Crystal & Space group & System & Method & Remark & Result & experiment \\
\hline
Na₂ScO₆I & #148 & - & DFT-PBEsol & - & mean atomic volume 12 Å^3/atom & - \\
MgYScNi₂ & #119 & on the lattice of MgYScPt2 & PBEsol+DMFT & - & calculated band-gap energy 0.0 eV & - \\
Y₂BiO₂ & #139 & -2.4% biaxial strain in the (100) plane & DFT-PBEsol & - & mean atomic volume 19 Å^3/atom & - \\
Ta₂W₃CN₄ & #187 & - & PET-OMat-S (machine-learned potential) & - & mean atomic volume 11 Å^3/atom & - \\
BaScSiF & #129 & +1.5% biaxial strain in the (100) plane & HISS & doubtful: the k-points may have missed a band edge, or a crossing of bands & calculated smallest valence-to-conduction band gap at the same k-point 1.644 eV & - \\
Rb2Na2SeTe & P4mm & on the lattice of Cs2Na2SeTe & DFT-HSE06 & - & calculated smallest valence-to-conduction band gap at the same k-point 2.485 eV & - \\
Cu2Te2Se & R-3m & - & PET-MAD-S 1.6 (machine-learned potential) & - & bulk elastic modulus 64 GPa & - \\
CrPdFe₂Ni₂ & #44 & - & DFT-HSE06 & not the ground state & calculated band-gap energy 0.0 eV & - \\
Hf2RuN3 & I4/mmm & - & SevenNet-l3i5 (machine-learned potential) & - & bulk elastic modulus 309 GPa & - \\
MnPdPt₂O₆ & #65 & - & PBEsol+SOC & not the ground state & magnetic moment per atom 0.5 Bohr magnetons per atom & - \\
MnCo₄Pd & #10 & - & r2SCAN+rVV10 & - & density of states N(E) averaged over approximately EF ± 0.2 eV 0.617 states/eV per atom; spin polarisation of the electronic states near the Fermi level -54.04 %; largest single-site spin moment (m_max) 3.754 μ_B & - \\
InAlB₂N₄ & #121 & - & DD-RSH-CAM & - & calculated smallest valence-to-conduction band gap at the same k-point 4.622 eV & - \\
B5N3As2 & Imm2 & - & DFT-PBEsol & - & bulk elastic modulus 217 GPa & - \\
HfPdCu & #129 & - & DFT-r2SCAN & - & density of states N(E) averaged over approximately EF ± 0.2 eV 0.289 states/eV per atom; Drude plasma energy ħω_p averaged over directions 4.276 eV; in-plane Drude plasma frequency 4.553 eV; intraband plasma energy for polarisation parallel to the c axis 3.660 eV; orientationally averaged ρλ figure of merit 16.70 10⁻¹⁶ Ω m²; in-plane ρ0 × λ (⊥ c) 14.68 10⁻¹⁶ Ω m² & - \\
Hg2SnGeP4 & I-4 & - & DFT-HSE06 & without LO-TO splitting & top zone-centre optical mode 375 cm⁻¹ & - \\
Ga3Al2AsSb4 & Imm2 & +1.5% uniaxial strain along [010] & evGW0@r2SCAN & - & calculated band-gap energy 0.9 eV & - \\
WPtAg & P4/nmm & - & WC & - & density of states N(E) averaged over approximately EF ± 0.2 eV 0.404 states/eV per atom & - \\
Ti₃Zn₂Ga & #65 & - & DFT-HSE06 & - & lowest optical-branch frequency at the BZ center (negative for an imaginary mode) 132.8 cm⁻¹ & - \\
Sn5Ge4Si & I-4 & - & HSE03 & - & calculated band-gap energy 0.0 eV & - \\
HfNbMo₃ & #160 & - & MACE-MPA-0 (machine-learned potential) & - & Voigt–Reuss–Hill shear modulus 76.77 GPa; polycrystalline Young's modulus (Hill) 208.4 GPa; C11 335.9 GPa; C12 186.3 GPa; C13 202.9 GPa; C33 339.1 GPa & - \\
HfTiPd₄Al₂ & #187 & - & r2SCAN+SOC & - & density of states N(E) averaged over approximately EF ± 0.2 eV 0.618 states/eV per atom & - \\
AgTlSe₂ & #166 & +1.2% biaxial strain in the (11-20) plane & DFT-r2SCAN & - & mean atomic volume 24 Å^3/atom & unstrained AgTlSe2 (P-31m): volume = 28.01 Å³/atom (diffraction) \\
RbTaF₃ & #221 & -2.25% biaxial strain in the (001) plane & DFT-PBEsol & without LO-TO splitting & top zone-centre optical mode 499 cm⁻¹ & - \\
Rb₂SnCl₆ (rubidium hexachlorostannate) & #164 & - & DFT-r2SCAN & - & mean atomic volume 29 Å^3/atom & Rb2SnCl6 (Fm-3m): volume = 28.94 Å³/atom (diffraction) \\